DFT results

At the r2SCAN level, CaAl2Bi2 [R-3m] shows a density of 5.591 g/cm³, a mean distance to the nearest neighbour of 2.796 Å, a lattice constant a of 4.433 Å, a lattice constant c of 26.81 Å and a mean distance from the Bi site to its 3 nearest neighbours of 2.797 Å.
According to r2SCAN, L12 TaAl₃ has a density of 6.943 g/cm³, a mean distance to the nearest neighbour of 2.808 Å, a lattice constant a of 3.971 Å and a mean distance from the Al site to its 12 nearest neighbours of 2.808 Å. Measurements on TaAl3 (I4/mmm) find a density of 7.02 g/cm³ (298 K).
At the r2SCAN level, tetragonal ScCuS₂ [#113] shows a density of 4.047 g/cm³, a mean distance to the nearest neighbour of 2.422 Å, a lattice constant a of 5.994 Å, a lattice constant c of 3.943 Å and a mean distance from the Sc site to its 6 nearest neighbours of 2.582 Å.
According to r2SCAN, tetragonal Si₂Al [#123] has a density of 3.012 g/cm³, a mean distance to the nearest neighbour of 2.557 Å, a lattice constant a of 2.621 Å, a lattice constant c of 6.674 Å and a mean distance from the Si site to its 9 nearest neighbours of 2.682 Å.
At the r2SCAN level, tetragonal La₄SnSe₂S [#139] shows a density of 6.040 g/cm³, a mean distance to the nearest neighbour of 3.050 Å, a lattice constant a of 6.203 Å, a lattice constant c of 12.35 Å, a mean distance from Se to its 6 nearest neighbours of 3.098 Å and a mean distance from S to its 6 nearest neighbours of 3.062 Å.
At the r2SCAN level, trigonal ordered Ba₀.₅Sr₀.₅PtGa [#164] shows a density of 8.199 g/cm³, a mean distance to the nearest neighbour of 2.811 Å, a lattice constant a of 4.333 Å, a lattice constant c of 9.401 Å and a mean distance from the Pt site to its 3 nearest neighbours of 2.501 Å.
According to r2SCAN, antifluorite Rb₂Se has a density of 3.178 g/cm³, a mean distance to the nearest neighbour of 3.487 Å, a lattice constant a of 8.053 Å and a mean distance from the Se site to its 8 nearest neighbours of 3.487 Å. Measurements on Rb2Se (Fm-3m) find a density of 3.22 g/cm³ (cubic, 298 K) and a = 8.019 Å (diffraction).
At the r2SCAN level, rhombohedral Ba₂NiHg [#160] shows a density of 5.672 g/cm³, a mean distance to the nearest neighbour of 3.032 Å, a lattice constant a of 4.617 Å and a mean distance from the Hg site to its 3 nearest neighbours of 2.666 Å.
At the r2SCAN level, tetragonal HfLu₂Au [#123] shows a density of 12.93 g/cm³, a mean distance to the nearest neighbour of 3.095 Å, a lattice constant a of 3.338 Å, a lattice constant c of 8.363 Å and a mean distance from the Lu site to its 12 nearest neighbours of 3.217 Å.
At the r2SCAN level, monoclinic K₄H₄TeSSe₂ [#8] shows a density of 2.487 g/cm³, a mean distance to the nearest neighbour of 1.998 Å, a lattice constant a of 9.002 Å, a lattice constant b of 10.52 Å, a lattice constant c of 7.484 Å and a β of the conventional cell of 115.7 °.
According to PBEsol, orthorhombic InHBr [#71] has a density of 4.156 g/cm³, a mean distance to the nearest neighbour of 2.238 Å, a lattice constant a of 4.333 Å, a lattice constant b of 4.705 Å and a mean distance from the In site to its 9 nearest neighbours of 3.185 Å.
According to r2SCAN, tetragonal Y₂MoO₂ [#139] (remark: not the ground state) has a density of 5.385 g/cm³, a mean distance to the nearest neighbour of 2.472 Å, a lattice constant a of 3.911 Å, a lattice constant c of 12.33 Å and a mean distance from the Mo site to its 20 nearest neighbours of 3.606 Å.
According to rVV10, InSeH [P-1] has a density of 4.515 g/cm³, a mean distance to the nearest neighbour of 2.149 Å, a lattice constant a of 3.939 Å, a lattice constant b of 5.909 Å, a lattice constant c of 6.440 Å and a mean distance from the In site to its first shell of neighbours of 2.897 Å.
At the r2SCAN level, frankdicksonite (BaF₂) ((110) plane strained biaxially by -0.8%) shows a density of 4.961 g/cm³, a mean distance to the nearest neighbour of 2.664 Å, a shortest distance from Ba to its first shell of neighbours of 2.664 Å, a longest distance from Ba to its first shell of neighbours of 2.679 Å and a strain normal to the (110) plane of 0.741 %. In experiments on unstrained BaF2 (fluorite, Fm-3m), the density is 4.886 g/cm³ (298 K, X-ray density).
At the r2SCAN level, Ba2SiS4 [P21/m] shows a density of 3.740 g/cm³, a mean distance to the nearest neighbour of 2.417 Å, a lattice constant a of 6.679 Å, a lattice constant b of 6.777 Å, a lattice constant c of 8.933 Å and a β of the conventional cell of 108.8 °. When Ba2SiS4 (orthorhombic, Pnma) is measured, the density is 3.936 g/cm³ (single crystal, X-ray density).
According to r2SCAN, rhombohedral ordered Ga₀.₇₅Al₀.₂₅P₀.₇₅Sb₀.₂₅ [#160] has a density of 4.182 g/cm³, a mean distance to the nearest neighbour of 2.394 Å, a lattice constant a of 3.978 Å, a lattice constant c of 39.19 Å and a mean distance from the Sb site to its 4 nearest neighbours of 2.570 Å.
According to r2SCAN, Ca2GeTe3 [P-3m1] has a density of 4.800 g/cm³, a mean distance to the nearest neighbour of 3.112 Å, a lattice constant a of 4.427 Å, a lattice constant c of 10.92 Å and a mean distance from the Ge site to its 6 nearest neighbours of 3.056 Å.
According to HSE06, tetragonal Rb₂MgSiS₄ [#121] has a density of 2.817 g/cm³, a mean distance to the nearest neighbour of 2.456 Å, a lattice constant a of 8.041 Å, a lattice constant c of 6.411 Å and a mean distance from the Rb site to its 14 nearest neighbours of 3.593 Å.
According to r2SCAN, AgHg2InSe2S2 [Fmm2] has a density of 6.507 g/cm³, a mean distance to the nearest neighbour of 2.550 Å, a lattice constant a of 8.520 Å, a lattice constant b of 8.535 Å, a lattice constant c of 11.88 Å and a mean distance from S to its 4 nearest neighbours of 2.551 Å.
At the r2SCAN level, triclinic BeCu₂GeTeSe₃ [#1] shows a density of 5.523 g/cm³, a mean distance to the nearest neighbour of 2.333 Å, a lattice constant a of 5.595 Å, a lattice constant b of 5.632 Å, a lattice constant c of 6.730 Å and a mean distance from Te to its 4 nearest neighbours of 2.524 Å.
At the r2SCAN level, rhombohedral Y₂N [#166] shows a density of 5.030 g/cm³, a mean distance to the nearest neighbour of 2.427 Å, a lattice constant a of 3.511 Å, a lattice constant c of 35.58 Å and a mean distance from the Y site to its 3 nearest neighbours of 2.427 Å.
At the r2SCAN level, BaSi2 [P4332] (+2.4% biaxial strain in the (001) plane) shows a density of 4.077 g/cm³, a mean distance to the nearest neighbour of 2.770 Å, a shortest distance from Si to its first shell of neighbours of 2.468 Å, a longest distance from Si to its first shell of neighbours of 2.491 Å and a strain normal to the (001) plane of -1.804 %. In experiments on unstrained BaSi2 (orthorhombic BaSi2 type, Pnma), the density is 3.54 g/cm³.
According to PBEsol, monoclinic Zn₃SeTeS [#9] has a density of 5.248 g/cm³, a mean distance to the nearest neighbour of 2.393 Å, a lattice constant a of 6.952 Å, a lattice constant b of 12.07 Å, a lattice constant c of 6.948 Å and a β of the conventional cell of 109.2 °.
According to r2SCAN, tetragonal La₃AlO [#123] has a density of 6.112 g/cm³, a mean distance to the nearest neighbour of 2.669 Å, a lattice constant a of 3.751 Å, a lattice constant c of 8.874 Å and a mean distance from the Al site to its 8 nearest neighbours of 3.307 Å.